Simulation summary

formula, symmetry, case, functional, remark, result, experiment
Ba2MnB2O6, C2/m, "collinear AFM, moments changing sign from one (001) plane to the next", PBEsol, -, maximum spin magnetic moment on a single atom 4.112 μ_B; energy relative to the FM-initialized state -2.10 meV per Mn atom, -
Y2Ag, P-62m, pressure: 4 GPa, PBEsol, -, calculated VBM–CBM gap 0.00 eV, -
WPt3, R-3m, -, HSE06, -, calculated VBM–CBM gap 0.00 eV, -
rock salt caesium chloride, Fm-3m, -, PBEsol, -, modulus of rigidity (Hill average) 6.72 GPa; polycrystalline Young's modulus (Hill) 17.51 GPa; elastic tensor component C11 34.46 GPa; elastic tensor component C12 5.07 GPa; elastic tensor component C44 3.73 GPa, "CsCl (CsCl structure, Pm-3m): Young's modulus = 25.17 GPa (polycrystal, 298 K, Voigt-Reuss-Hill average of single-crystal constants, from single-crystal elastic constants); CsCl (Pm-3m): shear modulus = 10.1 GPa (298 K, Hill average of single-crystal elastic constants, ultrasonic)"
Lu2SnO, P4/nmm, uniaxially strained by +3% along [110], r2SCAN, -, unit cell dimension a 4.454 angstrom; unit-cell edge length c 8.507 angstrom; mass density 9.542 g cm⁻³; mean nearest-neighbour (NN) spacing 2.469 angstrom; minimum first-shell distance around O 2.231 angstrom; longest O–X distance (X = first-shell neighbor) 2.306 angstrom, -
VRuFeIn, F-43m, -, PET-OMat-S (machine-learned potential), -, "speed of sound (longitudinal, polycrystalline) 5.478 km/s; transverse acoustic velocity vT in polycrystalline form 2.654 km/s; θD from the mean sound velocity 365.3 K", -
MgSiSe3, C2/c, -, SevenNet-l3i5 (machine-learned potential), -, "modulus of rigidity (Hill average) 14.64 GPa; polycrystalline Young's modulus (Hill) 38.56 GPa; isotropic Poisson ratio (VRH) 0.317; speed of sound (longitudinal, polycrystalline) 3.728 km/s; transverse acoustic velocity vT in polycrystalline form 1.930 km/s; θD from the mean sound velocity 221.6 K", -
NbF5 (niobium(V) fluoride), P4/n, pressure: 6 GPa, r2SCAN+D3(BJ), -, average electron effective mass 2.38 m₀, -
CuC2N3 (copper(I) dicyanamide), Cmcm, applied [001]–[100] shear of +1.2%, HSE06+D3(BJ), -, energy at which optical absorption first reaches 10 per micrometre 3.871 eV; reflectance R at λ = 589 nm 13.18 %; n at 589 nm 2.140; imaginary refractive index (589 nm) 0.000; n at 193 nm 2.179; imaginary refractive index (193 nm) 1.330, -
Co5Ni3Pt2, Amm2, -, HSEsol, "doubtful: the cells may be in different spin or electronic states, so their differences needn't come from the stated change", density of electronic states g(E) within roughly 0.2 eV on either side of the Fermi level 0.304 states/eV per atom; spin polarization ratio near the Fermi energy -28.39 %; maximum spin magnetic moment on a single atom 2.229 μ_B, -
Se7O6F30, R-3, -, rVV10, -, bulk modulus 14 GPa, -
KAlSiO4, I-4, -, r2SCAN, -, average electron effective mass 0.51 m₀, -
TaRu4Al3, P4/mmm, -, PET-OMAD-S (machine-learned potential), without LO-TO splitting, highest phonon wavenumber at q = 0 (without LO–TO splitting) 341 cm^-1, -
HfSn4Se10, P-3m1, "(0001)-plane biaxial strain: +1%, cell clamped out of plane", r2SCAN+rVV10, -, average electron effective mass 0.48 m₀, -
TaS2, R-3m, at 2 GPa, r2SCAN+D3(BJ), -, density of electronic states g(E) within roughly 0.2 eV on either side of the Fermi level 0.483 states/eV per atom; average band velocity magnitude at EF 5.497 10⁵ m/s, -
Sr4Ti3O10, I4/mmm, +3% shear strain between [110] and [001], PBEsol, -, calculated VBM–CBM gap 1.81 eV, "Sr4Ti3O10 (I4/mmm): band gap = 3.39 eV (film, 49.3 nm, in the basal plane, ellipsometry and reflectivity)"